First-principles data

At the r2SCAN+rVV10 level, Hf3 Pt1 Ru2 [P4/mmm, #123] (with the lattice vectors of Hf3Ru2Ni) shows a mean density of states in a window of roughly ±0.2 eV centred on E_F of 0.608 states/eV per atom.
At the DFT-LDA level, Hf2ZrCuN [P4/mmm] shows a mean density of states in a window of roughly ±0.2 eV centred on E_F of 0.470 states/eV per atom.
According to GGA-PBEsol, ZrZn5 [Cmmm] has a mean density of states in a window of roughly ±0.2 eV centred on E_F of 0.373 states/eV per atom, a polycrystalline shear modulus in the Voigt-Reuss-Hill approximation of 54.18 GPa, a polycrystalline Young's modulus (Hill) of 138.4 GPa, a Hill-averaged Poisson ratio of 0.278, a v_L (polycrystal) of 4.828 km/s and a polycrystalline transverse sound velocity of 2.679 km/s.
At the r²SCAN level, hexagonal iron germanide [P6/mmm, #191] (+1.5% biaxial strain parallel to (10-10)) shows a mean density of states in a window of roughly ±0.2 eV centred on E_F of 0.505 states/eV per atom, a spin polarization near the Fermi level of 2.14 %, a maximum local spin moment of 2.473 Bohr magnetons, a strain energy E_s of 4.595 meV atom⁻¹ and a ⟨σ_∥⟩ (tension positive) of 3.176 GPa. In experiments on unstrained FeGe (B35-type hexagonal kagome (CoSn type), P6/mmm), the ordered moment is 1.5 μB (single crystal, for Fe, neutron scattering).
At the GGA-PBEsol level, C2 Ge3 Sn1 [P3m1, #156] (+0.8% biaxial strain parallel to (0001)) shows a mean density of states in a window of roughly ±0.2 eV centred on E_F of 0.130 states/eV per atom, a strain energy E_s of 1.361 meV atom⁻¹ and a ⟨σ_∥⟩ (tension positive) of 1.690 GPa.
According to SCAN, Al3 As2 In1 N2 [P3m1, #156] has a mean density of states in a window of roughly ±0.2 eV centred on E_F of 0.075 states/eV per atom.
According to BEEF-vdW, Al1 Mo3 Zr2 [R-3m, #166] has a mean density of states in a window of roughly ±0.2 eV centred on E_F of 0.939 states/eV per atom.
According to GAM, Pd3Ge2 [P-3m1] has a mean density of states in a window of roughly ±0.2 eV centred on E_F of 0.649 states/eV per atom.
According to OFR2, Ag1 Ca1 Ga1 La1 [F-43m, #216] has a mean density of states in a window of roughly ±0.2 eV centred on E_F of 0.629 states/eV per atom and an average v_F of 4.433 10⁵ m/s.
At the HSE level, Al3 As2 Ga1 N2 [P3m1, #156] (with the lattice vectors of GaAl3N2P2) shows a mean density of states in a window of roughly ±0.2 eV centred on E_F of 0.058 states/eV per atom.
At the GGA-PBEsol level, ZnLa2 [C2/c] (on the lattice of MgLa2) shows a mean density of states in a window of roughly ±0.2 eV centred on E_F of 1.291 states/eV per atom, a free-carrier plasma energy averaged over all directions of 3.046 eV and a mean ρ_0 × λ over crystal directions of 17.03 10⁻¹⁶ Ω m².
According to rVV10, Mo1 S1 Se3 Ti1 [P3m1, #156] has a mean density of states in a window of roughly ±0.2 eV centred on E_F of 0.382 states/eV per atom, a polycrystalline shear modulus in the Voigt-Reuss-Hill approximation of 22.55 GPa, a polycrystalline Young's modulus (Hill) of 58.22 GPa, a c11 of 142.7 GPa, a c12 of 45.82 GPa and a c13 of 14.30 GPa.
According to r²SCAN, Au1 Ga1 La1 Sr1 [F-43m, #216] has a mean density of states in a window of roughly ±0.2 eV centred on E_F of 0.689 states/eV per atom and an average v_F of 4.682 10⁵ m/s.
According to r²SCAN, Ge2 Hf1 Pt1 [P4/nmm, #129] has a mean density of states in a window of roughly ±0.2 eV centred on E_F of 0.493 states/eV per atom.
At the HISS level, Al1 Rh2 Ta1 [P4/mmm, #123] shows a mean density of states in a window of roughly ±0.2 eV centred on E_F of 0.365 states/eV per atom and an average v_F of 7.873 10⁵ m/s.
According to rSCAN, N4 Nb1 Ta1 V2 [P3m1, #156] has a mean density of states in a window of roughly ±0.2 eV centred on E_F of 0.564 states/eV per atom.
At the MN12-L level, CoN [F-43m] (at 12 GPa) shows a mean density of states in a window of roughly ±0.2 eV centred on E_F of 0.730 states/eV per atom and an average v_F of 4.761 10⁵ m/s.
According to PBEsol+SOC, Fe2CoPtNi2 [P4mm] (-0.8% biaxial strain in the (110) plane) has a mean density of states in a window of roughly ±0.2 eV centred on E_F of 1.006 states/eV per atom, a maximum local spin moment of 2.693 Bohr magnetons and a largest absolute orbital contribution to an atom's magnetic moment of 0.071 Bohr magnetons.
According to r²SCAN, As1 P2 Te1 Y4 [Cmmm, #65] has a mean density of states in a window of roughly ±0.2 eV centred on E_F of 0.215 states/eV per atom.
According to SCAN, TiNbV4 [F-43m] has a mean density of states in a window of roughly ±0.2 eV centred on E_F of 1.866 states/eV per atom.
At the WC level, Mn1 Nb1 Ta1 [Imma, #74] (with the lattice vectors of TaVMn) shows a mean density of states in a window of roughly ±0.2 eV centred on E_F of 1.101 states/eV per atom.
At the DFT-LDA level, Ir1 Se4 Sn1 [C2/m, #12] (+1.6% biaxial strain parallel to (100)) shows a mean density of states in a window of roughly ±0.2 eV centred on E_F of 0.652 states/eV per atom.
At the HSE level, YIr [P63/mmc] (remark: doubtful: it relaxed to a cell whose proportions differ from the given one's by over 8%) shows a mean density of states in a window of roughly ±0.2 eV centred on E_F of 0.459 states/eV per atom and an average v_F of 3.578 10⁵ m/s.
According to DFT-LDA, Al3 Hf2 Ti2 [P6/mmm, #191] has a mean density of states in a window of roughly ±0.2 eV centred on E_F of 0.557 states/eV per atom.